* D022 TiAl3 (space group I4/mmm): vdW-DF2 average volume per atom 16.3 Å3/atom
* half-Heusler NiSnTi (space group F-43m): AM05 formation energy per atom -0.57 eV per atom
* SmScO3 (space group Pnma): r²SCAN+D4 formation energy per atom -3.89 eV per atom
* Li2O4W (space group R-3): DFT-PBEsol formation energy per atom -2.28 eV per atom [observed: formation enthalpy -1603.7 kJ/mol (hexagonal, 298 K)]
* BaTiSi3O9 (space group P-6c2): optB86b-vdW average volume per atom 13.5 Å3/atom [observed: volume 13.31 Å³/atom (diffraction)]
* CsCl-type RhSc: BEEF-vdW, with its ensemble's spread formation energy per atom -1.03 eV per atom [observed: formation enthalpy -189 kJ/mol]
* layered LiO2V (space group R-3m): optB88-vdW length of lattice vector a 2.858 Å, unit cell dimension c 14.771 Å [observed: a = 2.84, c = 14.7 Å (α-NaFeO2 type)]
* SrGeO3 (space group Pm-3m): MS2 average volume per atom 10.9 Å3/atom [observed: SrGeO3 (C2/c): volume 15.91 Å³/atom (293 K, diffraction)]
* A15 Nb3Pb: vdW-DF3-opt2 average volume per atom 19.0 Å3/atom [observed: volume 18.30 Å³/atom (diffraction)]
* VOCl (space group Pmmn): DFT-PBEsol average volume per atom 16.1 Å3/atom [observed: volume 16.44 Å³/atom (diffraction)]
* Cs2Hg3S4 (space group Ibam): rVV10 formation energy per atom -0.63 eV per atom
* hcp Er: BEEF-vdW elastic stiffness constant C33 92.6 GPa, elastic stiffness constant C44 29.0 GPa, elastic stiffness constant C66 29.7 GPa [observed: C33 84.45 GPa (hcp, 300 K), C44 27.4 GPa (single crystal)]
* In6S7 (space group P21/m): DFT-PBEsol unit cell dimension c 17.080 Å, crystallographic angle β 101.74 degrees [observed: c = 17.166 Å (on the paper's own axes)]
* NiWO4 (space group P2/c): DFT-r2SCAN spin magnetic moment of Ni 1.64 μB [observed: ordered moment 2.25 μB (for Ni, by neutron diffraction, on a single crystal)]
* D019 GeMn3: r²SCAN+D4 length of lattice vector a 5.322 Å, unit cell dimension c 4.387 Å [observed: a = 5.347 Å (D0_19, composition Mn3.4Ge)]
* beta-P4Ru: revPBE+D3 average volume per atom 15.0 Å3/atom [observed: volume 15.44 Å³/atom (diffraction)]